Calculated properties

Experimentally, Na2S (Fm-3m) has a volume of 23.39 Å³/atom (diffraction). RPBE predicts that antifluorite Na₂S (No. 225) has an average volume per atom of 25.2 Å³/atom.
Measurements on unstrained TiN (cubic, Fm-3m) find a shear modulus of 192 GPa and a Poisson's ratio of 0.19. Measurements on unstrained TiN (rock-salt, Fm-3m) find a Young's modulus of 466 GPa. PET-MAD-S 1.6 (machine-learned potential) predicts that cubic TiN (No. 225) (in the ZrN lattice) has a shear modulus (VRH average) of 78.15 GPa, a Hill-averaged Young's modulus of 181.5 GPa, an elastic stiffness coefficient c11 of 144.3 GPa, an elastic stiffness coefficient c12 of 61.92 GPa, an elastic stiffness coefficient c44 of 119.8 GPa and a Poisson's ratio (Hill) of 0.162.
TPSS gives rutile-type VF₂ (-0.5% biaxial strain parallel to (001)) a largest atomic spin magnetic moment of 2.680 Bohr magnetons.
r2SCAN meta-GGA gives trigonal Cs₂HfVBr₆ (No. 164) a magnetic moment of 0.10 μ_B/atom.
In experiments on YSb (Fm-3m), the volume is 29.28 Å³/atom (diffraction). PW91 predicts that rock-salt YSb has an average volume per atom of 29.8 Å³/atom.
Experiment gives HgSe (F-43m) a volume of 28.07 Å³/atom (diffraction). DFT-LDA gives zinc-blende HgSe (F-43m) an average volume per atom of 28.2 Å³/atom.
DFT (PBE) predicts that tetragonal ordered TlBr₀.₅I₀.₅ (No. 123) has an elastic stiffness coefficient c13 of 5.50 GPa, an elastic stiffness coefficient c33 of 33.33 GPa and an elastic stiffness coefficient c44 of 3.24 GPa.
DFT (PBEsol) predicts that monoclinic Ru₄Ir (No. 8) (uniaxial strain ε = -3% along [010]) has an average DOS within approximately ±0.2 eV of the Fermi level of 0.780 states/eV per atom, a strain energy per atom of 23.38 meV/atom and a uniaxial tensile stress (negative in compression) of -18.95 GPa.
rev-vdW-DF2 gives SnPbSeTe (Pmn21) (at 1.5 GPa) a largest Sn–ligand distance in the first coordination shell of 2.860 Å and a ΔV/V of -4.696 %.
PET-OMat-S (machine-learned potential) predicts that rhombohedral Ga₄NPAs₂ (No. 160) has an average volume per atom of 19.9 Å³/atom.
DFT-LDA gives tetragonal KYInTaO₆ (No. 99) (in the KYBiTaO₆ lattice) an electron effective mass of 0.34 m_e.
WC gives orthorhombic HfSnO₄ (No. 65) (uniaxial strain ε = +3% along [100]) a theoretical E_g^dir of 1.870 eV.
PBE+D3(BJ) gives ZrSnCl8 (P2) a formation energy from the elements of -1.47 eV atom⁻¹.
PET-OMAD-S (machine-learned potential) predicts that monoclinic Y₂Sc₄InN₇ (No. 8) (-2.25% [100] uniaxial strain, lateral dimensions fixed) has a strain energy per atom of 6.865 meV/atom and a uniaxial tensile stress (negative in compression) of -8.335 GPa.
GFN1-xTB (tight binding) predicts that rhombohedral ordered InP₀.₆As₀.₄ (No. 160) (uniaxial strain ε = +1% along [0001]) has an average volume per atom of 27.2 Å³/atom.
In the lab, GaTe (C2/m) shows a volume of 29.94 Å³/atom (diffraction). PBE+D3(BJ) gives hexagonal GaTe (No. 194) an average volume per atom of 29.9 Å³/atom.
As measured, NaNbO3 (Pbcm) has a band gap of 3.26 eV. DFT (PBE) predicts that rhombohedral NaNbO₃ (No. 160) has a theoretical band gap of 2.45 eV.
SCAN predicts that HfC (Fm-3m) (on the lattice of NbC) has an average DOS within approximately ±0.2 eV of the Fermi level of 0.124 states/eV per atom.
HSE06 hybrid DFT gives RuFeS4 (P2/m) (+1.5% biaxial strain in the (010) plane) a theoretical band gap of 1.81 eV.
optB88-vdW predicts that monoclinic CSi₉ (No. 8) has an average DOS within approximately ±0.2 eV of the Fermi level of 0.029 states/eV per atom.
r²SCAN+D4 gives tetragonal Mg₆AuAg (No. 123) (P4/mmm atomic arrangement with 33% mixed pairs) an average DOS within approximately ±0.4 eV of the Fermi level of 0.315 states/eV per atom.
AM05 predicts that cubic BiSb (No. 225) has a mean Fermi velocity ⟨v_F⟩ of 6.914 10⁵ m/s.
r2SCAN meta-GGA predicts that TaNbW2O8 (Pm) (+3% uniaxial strain along [001], other dimensions held) has a mean nearest-neighbor separation of 2.009 Å, a smallest first-neighbour distance of niobium of 2.048 Å and a largest Nb–ligand distance in the first coordination shell of 2.095 Å.
DFT (PBEsol) gives orthorhombic ordered AlP₀.₂₅Sb₀.₇₅ (No. 65) a formation energy from the elements of 0.11 eV atom⁻¹.
DFT (PBEsol) predicts that rhombohedral Cu₂Ti₃TeP₆O₂₄ (No. 146) (+3% biaxial strain parallel to (0001)) has a strain energy per atom of 13.88 meV/atom and a direction-averaged in-plane stress σ_ip (positive for tension) of 5.837 GPa.
r2SCAN meta-GGA predicts that tetragonal PtCuAl₂ (No. 123) has an average DOS within approximately ±0.2 eV of the Fermi level of 0.246 states/eV per atom and a mean Fermi velocity ⟨v_F⟩ of 8.720 10⁵ m/s.
PBE+D4 gives rhombohedral BiSbTe₃ (No. 160) (uniaxial strain ε = +1.5% along [11̄00]) an average volume per atom of 33.1 Å³/atom.
r²SCAN+D3(BJ) predicts that monoclinic ordered GaAs₀.₇₅P₀.₂₅ (No. 8) (-1% biaxial strain parallel to (001)) has an average volume per atom of 21.7 Å³/atom.
DFT (PBEsol) predicts that tetragonal Mg₂ZnO₃ (No. 139) has a unit-cell edge length a of 2.996 Å, a c of 12.68 Å, a crystallographic density D_x of 4.728 g/cm³, a mean nearest-neighbor separation of 2.105 Å, a smallest first-neighbour distance of magnesium of 2.098 Å and a largest Mg–ligand distance in the first coordination shell of 2.119 Å.
In the lab, AlN (P63mc) at ambient pressure shows a volume of 10.43 Å³/atom (diffraction). DFT (PBE) predicts that AlN (F-43m) (at 3 GPa) has an average volume per atom of 10.5 Å³/atom.
PET-OMat-S (machine-learned potential) gives orthorhombic Fe₃PtNi₈ (No. 47) a formation energy from the elements of -0.11 eV atom⁻¹.
MACE-MPA-0 (machine-learned potential) predicts that Ge5Si (P3m1) (+1.5% biaxial strain in the (11-20) plane) has a wavenumber of the lowest-lying optical phonon at the Brillouin zone centre (negative if imaginary) of 64.19 cm-1.